Simulation summary

MgTl<sub>2</sub>SiTe<sub>4</sub> in I-42m, uniaxially strained by -3% along [100]; DD-r2SCANH; calculated band gap E<sub>g</sub>: 1.45 eV
zircon-type LuVO<sub>4</sub>, uniaxially strained by -1% along [110]; WC; calculated band gap E<sub>g</sub>: 2.88 eV; vs experimental value: unstrained LuVO4 (I41/amd): band gap = 3.87 eV (luminescence excitation spectra)
ordered TiIn<sub>0.5</sub>Al<sub>1.5</sub> in Cmmm; DFT-LDA; calculated band gap E<sub>g</sub>: 0.00 eV
RbYSTe in R3m, at the lattice parameters of CsYSTe; r2SCAN meta-GGA; calculated band gap E<sub>g</sub>: 1.67 eV
Au<sub>2</sub>SnSb<sub>2</sub> in R-3m; r2SCAN meta-GGA; calculated band gap E<sub>g</sub>: 0.00 eV
Al3NPAs in Imm2, -3% biaxial strain in the (001) plane; HSE06 hybrid DFT; calculated band gap E<sub>g</sub>: 0.57 eV
TaTi<sub>3</sub>C<sub>2</sub>N<sub>2</sub> in P4/mmm, at the lattice parameters of HfTi<sub>3</sub>C<sub>2</sub>N<sub>2</sub>; HSE06 hybrid DFT; calculated band gap E<sub>g</sub>: 0.00 eV
Sr<sub>2</sub>AlVO<sub>6</sub> in Fm-3m; LDA+U; calculated band gap E<sub>g</sub>: 1.44 eV
Heusler ScPd<sub>2</sub>Sn in Fm-3m, ε = +3% along [001], all other strain components zero; DFT (PBEsol); calculated band gap E<sub>g</sub>: 0.00 eV; vs experimental value: unstrained ScPd2Sn (Fm-3m): band gap = 0 eV (a metal, no gap)
Co<sub>2</sub>ZnSn in Fm-3m, biaxial ε<sub>∥</sub> = +1.6%, (110) plane; HSE06 hybrid DFT; calculated band gap E<sub>g</sub>: 0.00 eV
Sc<sub>3</sub>C in P6<sub>3</sub>/mcm; DFT (PBEsol); calculated band gap E<sub>g</sub>: 0.00 eV
CrGe<sub>2</sub> in P6<sub>2</sub>22, at the lattice parameters of CrSi<sub>2</sub>; AM05; calculated band gap E<sub>g</sub>: 0.24 eV
Li2MgC2O6 in R-3m; GW (G₀W₀@PBEsol); calculated band gap E<sub>g</sub>: 6.59 eV
SrInAlTe<sub>2</sub>Se<sub>2</sub> in Pnc2; r2SCAN meta-GGA; calculated band gap E<sub>g</sub>: 1.48 eV
beta-PbO, (100) in-plane biaxial strain of +1%, no out-of-plane cell relaxation; HSE12; calculated band gap E<sub>g</sub>: 3.26 eV; vs experimental value: unstrained PbO (β-PbO massicot, orthorhombic, Pbcm): band gap = 2.7 eV
LiRhF<sub>4</sub> in Cmmm, uniaxially strained by -1.2% along [010]; HSE06 hybrid DFT; calculated band gap E<sub>g</sub>: 3.63 eV